SnSiO₄ (space group Cmmm, orthorhombic), uniaxially strained by -1% along [100] / PBE+D3 / average volume per atom 10.3 Å³/atom
TiAg2 (space group I4/mmm), at 9 GPa / DFT (PBEsol) / average volume per atom 15.5 Å³/atom
RuIr2NbO8 (space group Cmmm) / DFT-LDA / average volume per atom 10.8 Å³/atom
FeSi₂ (space group P6/mmm, hexagonal) / PET-OMat-S (machine-learned potential) / average volume per atom 13.0 Å³/atom [expt.: FeSi2 (P4/mmm): volume = 12.47 Å³/atom (diffraction)]
H₂O (space group C222₁, orthorhombic) / rev-vdW-DF2 / average volume per atom 8.6 Å³/atom [expt.: volume = 8.13 Å³/atom (diffraction)]
anatase TiO2 (space group I41/amd), +2.4% uniaxial strain along [001] / DFT (PBEsol) / average volume per atom 11.4 Å³/atom [expt.: unstrained TiO2 (I41/amd): volume = 11.36 Å³/atom (diffraction)]
NiAl2 (space group Fm-3m) / MS2 / average volume per atom 14.9 Å³/atom
HfSi4C5 (space group I-4m2) / DFT (PBE) / average volume per atom 11.5 Å³/atom
rhombohedral ScF₃ (space group R3̄c, rhombohedral) / DFT (PBE) / average volume per atom 16.8 Å³/atom [expt.: ScF3 (Pm-3m): volume = 16.15 Å³/atom (300 K, diffraction)]
Al₂SeS (space group P3m1, trigonal) / DFT-LDA / average volume per atom 22.4 Å³/atom
ZrHf3Si2Ge2 (space group Pm) / r2SCAN meta-GGA / average volume per atom 17.6 Å³/atom
SnZnSSe (space group P6̄m2, hexagonal), under 4 GPa / rev-vdW-DF2 / average volume per atom 24.9 Å³/atom